Simulation summary

HSE06 predicts that zircon-type ScVO4 in I41/amd, no. 141 (+3% biaxial strain in the (001) plane) has a theoretical E_g of 4.30 eV. In experiments on unstrained ScVO4 (I41/amd), the optical gap is 3.49 eV (77 K, lowest band of the luminescence excitation spectrum).
GFN1-xTB (tight binding) gives Cu7Pb in Fm-3m an aggregate compressional wave velocity V_P of 3.366 km/s, a transverse acoustic velocity v_T in polycrystalline form of 1.473 km/s and a θ_D from the mean sound velocity of 198.4 K.
r²SCAN+SOC predicts that RhMn in Pm-3m, no. 221 has a DOS within ~0.2 eV of E_F of 0.863 states/eV per atom, a maximum local spin moment of 3.727 Bohr magnetons and a maximum on-site orbital magnetic moment (absolute value) of 0.017 Bohr magnetons. Measurements on RhMn (tetragonal CuAu (L1_0) type, P4/mmm) find an ordered moment of 2.3 μB (for Mn, 77 K, neutron diffraction).
r2SCAN predicts that Cu5Sn in Cmmm, no. 65 (at 8 GPa) has an a of 3.767 Å, a unit-cell edge length b of 10.64 Å, a unit-cell parameter c of 3.747 Å, a density of 9.647 g/cm³, a nearest-neighbor distance averaged over all atoms of 2.525 Å and a shortest center-to-vertex distance in the Sn coordination polyhedron of 2.632 Å.
LDA predicts that NbMoC2 in P-6 (remark: doubtful: the average over energy may be far from the value at the Fermi level itself, and can even change the other way) has a DOS within ~0.4 eV of E_F of 0.576 states/eV per atom.
MACE-MPA-0 (machine-learned potential) gives Ag2AlO4 in I41/a, no. 88 an E_f of -1.00 eV per atom.
r2SCAN gives LuMn2Ge2 in I4/mmm, no. 139 an E_f of -0.51 eV per atom.
PBEsol gives CdMnOS in Pmmn, no. 59 (spins up-down-up-down) a nearest-neighbor distance averaged over all atoms of 2.293 Å.
PBEsol+U predicts that half-Heusler DyAuPb has a volume per atom of 25.8 Å³/atom. In the lab, it shows a volume of 25.38 Å³/atom (diffraction).
r2SCAN predicts that Mo3Pd5 in Pmm2, no. 25 has an a of 3.848 Å, a unit-cell edge length b of 5.549 Å, a unit-cell parameter c of 5.671 Å, a density of 11.24 g/cm³ and a nearest-neighbor distance averaged over all atoms of 2.662 Å.
BLYP gives ZnSc2O in R-3m, no. 166 an E_f of -1.66 eV per atom.
PET-MAD-S 1.6 (machine-learned potential) predicts that Pb4SSe2Te in I-4m2, no. 119 has a volume per atom of 30.4 Å³/atom.
LDA predicts that C10H4Cl2N2S in P-1, no. 2 (at 3 GPa) (remark: doubtful) has a hole effective mass (harmonic mean over directions) of 1.194 mₑ.
HSE12 gives C15 ZrCo2 in Fd-3m a DOS within ~0.2 eV of E_F of 0.585 states/eV per atom.
rev-vdW-DF2 predicts that NbSn3S2Se6 in P2/m (-1.5% uniaxial strain along [001]) has a DOS within ~0.4 eV of E_F of 0.294 states/eV per atom, an E_strain of 1.682 meV atom⁻¹ and an applied uniaxial stress (σ > 0 for tension) of -1.381 GPa.
r²SCANh gives LiBGeS4 in I-4, no. 82 (I-4 order with 78% unlike pairs) (remark: doubtful: it includes the strain energy of another functional's geometry) an energy per atom referenced to the I-4-ordered phase with 100% unlike pairs of 36.75 meV atom⁻¹.
MACE-MPA-0 (machine-learned potential) gives Bi3TiAl2O9 in P-3m1, no. 164 a lowest Γ-point phonon frequency excluding acoustic modes (imaginary reported as negative) of -138.6 cm^-1.
MACE-MPA-0 (machine-learned potential) gives Ga4SbAs3 in Cm, no. 8 (-1.5% uniaxial strain along [001]) a volume per atom of 25.1 Å³/atom.
r2SCAN predicts that Mg2HgZn2Se5 in R3m has a theoretical E_g of 1.02 eV.
PBEsol gives Sm2FeGe4 in Amm2, no. 38 a DOS within ~0.2 eV of E_F of 2.988 states/eV per atom, a spin polarization near E_F of 77.95 % and a maximum local spin moment of 5.515 Bohr magnetons.
r2SCAN predicts that Y2Zr2Rh3 in R-3m, no. 166 (+0.5% biaxial strain in the (0001) plane) has a volume per atom of 21.4 Å³/atom.
r2SCAN predicts that Sn2CoN2 in I4/mmm, no. 139 (remark: doubtful) has a maximum local spin moment of 2.000 Bohr magnetons.
BEEF-vdW predicts that Cr2NiSn3 in Cmmm has an E_f of 0.13 eV per atom.
PET-OMat-S+D3(BJ) (machine-learned potential) gives wurtzite-derived Mg2SbN3 a B_0 of 118 GPa.